compound & space group & case & theory & bulk elastic modulus [GPa] & measured \\
\hline
Ga2Ge & I4/mcm & - & MACE-MPA-0 (machine-learned potential) & 54 & - \\
InAl2NAs2 & I-4m2 & - & PBE & 80 & - \\
B$_{2}$NP & P3m1 & - & PET-OMAD-S (machine-learned potential) & 216 & - \\
Ba$_{2}$MoWO$_{8}$ & I$\bar{4}$ & - & PBEsol & 63 & - \\
α-MoB2 & P6/mmm & at 5 GPa & PBEsol & 341 & MoB2 (P6/mmm): bulk modulus = 317 GPa (powder, synchrotron XRD in a diamond anvil cell to 32.1 GPa) \\
alpha-Cr & - & P = 2 GPa & PBEsol & 293 & Cr (bcc, Im-3m) at ambient pressure: bulk modulus = 160 GPa \\
rock-salt LiCl & Fm$\bar{3}$m & P = 5 GPa & PET-OMAD-S (machine-learned potential) & 57 & LiCl (rocksalt, Fm-3m) at ambient pressure: bulk modulus = 29.8 GPa (298 K, isothermal, from compiled compressibilities) \\
hcp Hf & - & - & PBEsol & 115 & bulk modulus = 109 GPa (300 K) \\